DFT results

Task: estimate the r²SCAN result for tetragonal BaCa₂NP [P4/mmm] (under an applied pressure of 1.5 GPa).
Answer: unit-cell parameter a 4.769 Å, ρ_calc 3.626 g/cc, mean NN distance 2.634 Å, minimum first-shell distance around Ca 2.384 Å, longest Ca bond length in the first coordination shell 2.384 Å and (V − V0)/V0 -2.501 %

Task: estimate the r²SCAN result for Re3Ge [Pm-3n] (remark: without LO-TO splitting).
Answer: maximum zone-center phonon frequency (no LO-TO splitting) 212 cm-1

Q: What does LDA give for cubic Pb₂CoPO₆ [Fm3̄m]?
A: The DOS near EF (about ±0.2 eV) is 0.427 states/eV per atom, the spin polarisation of the electronic states near the Fermi level is -92.01 % and the maximum local spin moment is 2.721 μ_B.

Task: estimate the PBEsol result for rhombohedral ErAlB₂O₆ [R3̄].
Answer: G_VRH 83.03 GPa, Young's modulus (Voigt–Reuss–Hill average) 215.3 GPa, elastic constant C11 365.4 GPa, elastic constant C12 128.9 GPa, elastic constant C13 108.4 GPa and elastic constant C33 218.6 GPa

Q: What does PET-OMat-S (machine-learned potential) give for trigonal Co-In compound Co₃In₂ [P3̄m1] (remark: without LO-TO splitting)?
A: The maximum zone-center phonon frequency (no LO-TO splitting) is 210 cm-1.

Task: estimate the rVV10 result for triclinic C₂H₁₈CdN₂O₁₂S₂ [P1̄] (+1.6% biaxial strain parallel to (001), zero out-of-plane strain).
Answer: strain energy 1.207 meV atom⁻¹ and avg. in-plane stress (+ = tension) 1.268 GPa

Task: estimate the HSE06 result for tetragonal Zr-Pt-Ni compound ZrPt₂Ni [I4/mmm].
Answer: elastic constant C13 176.4 GPa, elastic constant C33 331.6 GPa, elastic constant C44 110.8 GPa, ν (Hill average) 0.313, longitudinal wave speed cL in a polycrystal 4.861 km/s and transverse sound velocity vt of the polycrystalline aggregate 2.537 km/s

Task: estimate the r2SCAN+rVV10 result for monoclinic CdGeI₄ [C2/m] (under an applied pressure of 6 GPa).
Answer: longest I bond length in the first coordination shell 2.926 Å and (V − V0)/V0 -16.59 %

Task: estimate the BLYP result for tetragonal CoGaGe (cobalt gallium germanide) [P4/nmm] ((001) plane strained biaxially by +2.4%).
Answer: magnetization M 0.19 μB/atom

In the lab, C26H16 (P-1) at ambient pressure shows a volume of 9.36 Å³/atom (123 K, diffraction).
Task: estimate the rVV10 result for triclinic C₂₆H₁₆ [P1̄] (under an applied pressure of 1 GPa) (remark: doubtful: the cell isn't fully relaxed).
Answer: volume 8.4 Å3/atom

Q: What does HSE06+D3(BJ) give for C10H8I2N2Pt [C2/c] (at 4 GPa)?
A: The calculated Eg (direct) is 2.242 eV.

Task: estimate the SOGGA result for orthorhombic Ti-Cu-Pt-Al compound TiCuPt₃Al [Amm2].
Answer: enthalpy of formation -0.69 eV per atom

Q: What does HSE06 give for orthorhombic ordered GeSe₀.₅Te₀.₅ [Pmn2₁]?
A: The calculated Eg is 0.80 eV.

Q: What does HSE06 give for monoclinic Cd₃Hg₃SSe₅ [Cm]?
A: The enthalpy of formation is -0.52 eV per atom.

Q: What does r²SCAN give for trigonal V-Mo-Cr compound V₃Mo₂Cr₄ [P3̄m1] (sheared by +1.5% between the [11̄00] and [112̄0] axes)?
A: The DOS near EF (about ±0.2 eV) is 0.535 states/eV per atom, the strain energy is 0.766 meV atom⁻¹ and the shear stress τ is 1.322 GPa.

Task: estimate the MACE-MPA-0 (machine-learned potential) result for orthorhombic Ca-Gd-Ir-Pt compound CaGdIrPt [Amm2].
Answer: G_VRH 30.79 GPa, Young's modulus (Voigt–Reuss–Hill average) 81.95 GPa, ν (Hill average) 0.331, longitudinal wave speed cL in a polycrystal 3.393 km/s, transverse sound velocity vt of the polycrystalline aggregate 1.706 km/s and ΘD (elastic) 200.5 K

Q: What does PBEsol give for YNiPb [P63/mmc]?
A: The lowest optical phonon frequency at Γ (imaginary shown as negative) is -47.69 cm-1.

Task: estimate the MACE-MPA-0 (machine-learned potential) result for hexagonal Sr-Li-Sn compound SrLiSn [P6̄m2].
Answer: lowest optical phonon frequency at Γ (imaginary shown as negative) 76.58 cm-1

Task: estimate the PBEsol+SOC result for rhombohedral TlSbF₆ [R3̄].
Answer: CBM effective mass 1.04 m_0

Task: estimate the HSE06+D3 result for triclinic C₇H₇BrN₂S [P1̄] (under an applied pressure of 2 GPa).
Answer: calculated Eg 4.25 eV

Task: estimate the PBEsol result for orthorhombic Ga₄Al₃P₄As₃ [Imm2].
Answer: transverse sound velocity vt of the polycrystalline aggregate 3.410 km/s, ΘD (elastic) 406.9 K and orientationally averaged effective hole mass (harmonic average) 0.242 m_0

Q: What does LAK give for tetragonal Mg-Zr compound Mg₅Zr₃ [I4/mmm] ((001) plane strained biaxially by -1.5%)?
A: The DOS near EF (about ±0.2 eV) is 0.880 states/eV per atom.

Q: What does PET-OMat-S (machine-learned potential) give for tetragonal W-Ru-Ni compound W₃Ru₂Ni [P4/mmm]?
A: The G_VRH is 109.8 GPa, the Young's modulus (Voigt–Reuss–Hill average) is 289.9 GPa, the elastic constant C11 is 472.1 GPa, the elastic constant C12 is 119.3 GPa, the elastic constant C13 is 220.4 GPa and the elastic constant C33 is 359.9 GPa.

Q: What does PBEsol give for Cs3AuGe4 [Pmmn] (+2.4% biaxial strain in the (001) plane, other dimensions held)?
A: The CBM effective mass is 0.86 m_0.